| compound | symmetry | theory | remark | energy of formation [eV per atom] | experiment |
|---|---|---|---|---|---|
| orthorhombic Cd3MgO4 | Cmmm | DFT (LDA) | doubtful: it includes the strain energy of another functional's geometry | -1.68 | - |
| Al5PAs4 | R3m | PET-OMAD-S+D3(BJ) (machine-learned potential) | - | -0.38 | - |
| monoclinic niobium oxide diiodide | C2 | SevenNet-l3i5+D3(BJ) (machine-learned potential) | - | -1.46 | - |
| rhombohedral GeSi3V4 | R3 | LAK | doubtful: it includes the strain energy of another functional's geometry | -0.34 | - |
| orthorhombic CaCoCuLa | Amm2 | DFT-HSE06 | - | 0.18 | - |
| cubic AlCuMo6 | Pm-3 | PET-MAD-S 1.6 (machine-learned potential) | - | -0.05 | - |
| K2SeCl4 | I4/mmm | vdW-DF2 | - | -1.48 | - |
| rhombohedral magnesium zirconate | R-3c | MACE-MPA-0+D3(BJ) (machine-learned potential) | - | -3.18 | - |
| LuTiNO2 | I212121 | MACE-MPA-0 (machine-learned potential) | - | -2.80 | - |
| tetragonal Al2As4SnZn | I-42m | DFT (LDA) | doubtful: it includes the strain energy of another functional's geometry | -0.30 | - |
| TaWTi2S8 | P3m1 | r2SCAN+rVV10 | doubtful: it includes the strain energy of another functional's geometry | -1.25 | - |
| orthorhombic Mg3Pd6TiZr2 | Immm | DFT-r2SCAN | - | -0.68 | - |
| cubic CTaTi3 | Pm-3m | RPA@r2SCAN | - | -0.25 | - |
| NbMo3 | Fm-3m | rMS-RPBEl | - | -0.09 | - |
| monoclinic Au3Br3Cs3KRb2 | Cm | DFT-r2SCAN | - | -1.18 | - |
| Heusler Co2FeGe | Fm-3m | DFT (LDA) | - | -0.18 | formation enthalpy = -46 kJ/mol (give or take 0.022, at 298 K, by direct synthesis calorimetry) |
| cubic PdPtZnZr | F-43m | DFT-r2SCAN | - | -0.82 | - |
| In2Ga2S5Se | C2 | DFT-HSE06 | - | -0.58 | - |
| trigonal InNi2PdSb | P3m1 | MACE-MPA-0 (machine-learned potential) | - | -0.26 | - |
| orthorhombic CuPt2Zn | Cmmm | DFT (LDA) | - | -0.37 | - |
| hexagonal C2Nb4SiZn | P-6m2 | DFT-r2SCAN | - | -0.54 | - |
| hexagonal AuSc3Si2Zn3 | P-62m | BEEF-vdW | - | -0.61 | - |
| hexagonal AlC2RuZr4 | P-6m2 | r2SCAN+SOC | - | -0.67 | - |
| MgAg2SiS4 | I-4 | r2SCAN+rVV10 | - | -0.83 | - |
| tetragonal AsGaIn4P4 | I-4m2 | r2SCAN+D3(BJ)-ATM | - | -0.37 | - |
| tetragonal GdSc4 | I4/mmm | DFT-HSE06 | doubtful | 0.07 | - |
| monoclinic LaLuO7Si2 | C2 | MACE-MPA-0 (machine-learned potential) | - | -3.41 | - |
| trigonal Mn2O6Y | P-31m | optB88-vdW | - | -2.44 | - |
| orthorhombic C2HfN2Nb3 | Pmmm | PET-MAD-S 1.6 (machine-learned potential) | - | -1.08 | - |
| Y2Rh4AlGa3 | Amm2 | r2SCAN+rVV10 | - | -0.90 | - |
| rhombohedral CdS3Se2Zn4 | R3m | DFT-r2SCAN | - | -0.87 | - |
| tetragonal NbNi2Si2 | I4/mmm | N12 | - | -0.82 | - |